HSE06 predicts that the (100) face of Hg2 Mg1 S1 Te2 in Imm2, #44 (8.9 Å thin film) has a VBM depth below vacuum of 5.77 eV. HSE06@PBE gives the (11-20) surface of Al2PAs in R3m (9.9 Å film) a VBM depth below vacuum of 5.91 eV. PW91 gives the (10-10) face of lead(II) sulfide (PbS) in P6$_{3}$mc, #186 (3.6 Å thin film) a VBM depth below vacuum of 4.28 eV. Measurements on PbS (Fm-3m) find an ionisation energy of 5 eV (photoemission threshold). PBE+D3(BJ) predicts that the (100) face of monoclinic GaAlO$_{3}$ (11.8 Å thin film) has a VBM depth below vacuum of 6.83 eV. HSE06@PBE gives the (100) face of ordered Cd$_{0.5}$Hg$_{0.5}$S in Pmn2$_{1}$, #31 (12.7 Å thin film) a VBM depth below vacuum of 6.34 eV. PBEsol predicts that the (11-20) face of ordered GaP$_{0.5}$As$_{0.5}$ in P3m1, #156 (5.9 Å thin film) has a VBM depth below vacuum of 5.46 eV. rev-vdW-DF2 predicts that the (100) face of Bi1 S1 Se1 Tl1 in C2/m, #12 (15.1 Å thin film) has a VBM depth below vacuum of 4.44 eV. PBE0@PBE gives the (001) face of Mg1 O2 Sr1 in Pnma, #62 (16.3 Å thin film) a VBM depth below vacuum of 7.16 eV. LDA gives the (110) face of bronze-phase titanium dioxide (10.6 Å thin film) a VBM depth below vacuum of 7.61 eV. In the lab, TiO2 (P42/mnm) shows an ionisation energy of 8.2 eV ((110) face). HSE03 predicts that a (100) film of ZrO2 (about 9 Å thick) has a VBM depth below vacuum of 5.86 eV. WC gives the (11-20) face of ordered AlAs$_{0.5}$Sb$_{0.5}$ in R3m, #160 (18.7 Å thin film) a VBM depth below vacuum of 4.74 eV. PBE gives the (11-20) surface of InGaNAs in R3m (3.8 Å film) a VBM depth below vacuum of 5.36 eV.